GaTi2N (space group R-3m) by DFT-HSE06 (remark: without LO-TO splitting) => highest optical phonon frequency at Γ 616 cm⁻¹
Rh5Zr (space group P2/m) by HSEsol => DOS within ~0.4 eV of EF 0.702 states/eV per atom
LiHfSe2 (space group P-3m1) by DFT-HSE06 => cell volume per atom 19.6 Å³/atom
Ti3Zr3Ge2P (space group P-62m) by DFT-PBEsol (remark: doubtful) => basal-plane resistivity due to electron-phonon scattering at room temperature 114.0 μΩ·cm, c-axis ρe-ph at room temperature 19.32 μΩ·cm, total EPC strength λ 0.145, electron mean free path (EMFP) at room temperature 9.308 nm
AlMo2Ti3 (space group P4/mmm) by PET-OMat-S (machine-learned potential) => elastic constant C11 194.3 GPa, elastic constant C12 122.1 GPa, elastic constant C13 102.4 GPa, elastic constant C33 187.8 GPa, elastic constant C44 -0.82 GPa
RuMo5 (space group P4/mmm) by DFT-r2SCAN => bulk resistivity × MFP, c direction 10.73 10⁻¹⁶ Ω m²
In5P2N2Sb (space group Cm) by DFT-PBEsol => formation energy per atom 0.05 eV atom⁻¹
KSnSb (space group R3m) by mBEEF => cell volume per atom 37.3 Å³/atom [expt.: KSnSb (P63mc): volume = 35.89 Å³/atom (diffraction)]
WTi6O12 (space group R-3) by vdW-DF-cx => net spin moment 0.32 Bohr magnetons per atom
NbTlOBr4 (space group C2), under 2 GPa pressure by SCAN+rVV10 => calculated minimum direct band gap 1.494 eV
Al3AsSb2 (space group Imm2), under 6 GPa pressure by DFT-HSE06 => calculated band-gap energy 1.51 eV
MgK2H3F (space group Immm), ε_biax = +2% in the (001) plane, all other strains zero by r²SCAN+D3(BJ) => low-frequency dielectric constant 7.2
D022 Al3Nb (space group I4/mmm), uniaxial [100] strain of -1% by DFT-HSE06 => calculated band-gap energy 0.00 eV [expt.: unstrained Al3Nb (phase not stated): band gap = 0 eV (metallic, no gap)]
WMo2O8 (space group P-3m1), -1.5% biaxial strain in the (0001) plane by DFT-HSE06 => calculated band-gap energy 0.00 eV
AlNiRuNb (space group F-43m) by PET-OMat-S (machine-learned potential) => cell volume per atom 14.3 Å³/atom
NiPdCaP2 (space group I-4m2), uniaxial [001] strain of +1.2% by DFT-r2SCAN => DOS within ~0.2 eV of EF 0.428 states/eV per atom, strain energy 1.237 meV per atom, uniaxial normal stress (compression negative) 1.997 GPa